DFT results

formula & symmetry & case & theory & calculated lowest direct bandgap [eV] & experiment \\
\hline
MoWSTe$_{3}$ & P3m1, no. 156 & shear strain of +1.2% between the [11$\bar{2}$0] and [0001] directions & PBE0 & 1.775 & - \\
Na$_{3}$Ba$_{3}$BiP$_{2}$ (sodium barium bismuth phosphide) & P$\bar{6}$, no. 174 & - & GLLB-SC & 1.629 & - \\
aluminum nitride (AlN) & P$\bar{6}$m2, no. 187 & - & HSEsol & 2.726 & AlN (F-43m): smallest direct gap = 5.93 eV (film, spectroscopic ellipsometry) \\
CaF2 & Pnma & - & rev-vdW-DF2 & 7.762 & CaF2 (Fm-3m): smallest direct gap = 12.1 eV (far-UV reflectance) \\
H$_{4}$MgCdO$_{4}$ & - & 2D sheet & DFT (PBEsol) & 2.601 & - \\
Na3NbO8 & I-42m & +2% biaxial strain in the (001) plane & HSE06@PBE & 5.075 & - \\
molybdenum ditelluride (MoTe$_{2}$) & - & 2D sheet & PBE0@PBE & 2.333 & - \\
ordered Cd$_{0.5}$Zn$_{0.5}$P$_{2}$ & F222, no. 22 & using the CdZnAs$_{4}$ cell parameters & HSE06 hybrid DFT & 1.669 & - \\